Q: What does DFT-r2SCAN give for Bi2V2O7 in Fd-3m?
A: The magnetic moment is 0.18 μB/atom.

Task: estimate the vdW-DF2 result for FeNbS4 in P-6m2 (+4.5% (0001) biaxial strain, out-of-plane dimension fixed).
Answer: density of states within about 0.2 eV of the Fermi level 0.807 states/eV per atom, spin polarisation near the Fermi level -25.72 % and largest spin moment on one atom 1.841 μB

Task: estimate the DFT-PBE result for LiBGeO4 in I-4.
Answer: volume 10.3 Å³/atom
When LiBGeO4 (I-4) is measured, the volume is 9.99 Å³/atom (diffraction).

Task: estimate the DFT-PBE result for MgZnSe2 in P3m1.
Answer: elastic constant C13 31.92 GPa, elastic constant C33 89.95 GPa, elastic constant C44 16.49 GPa, Poisson's ratio (Hill average) 0.327, longitudinal speed of sound in a polycrystal 4.329 km/s and transverse speed of sound in a polycrystal 2.197 km/s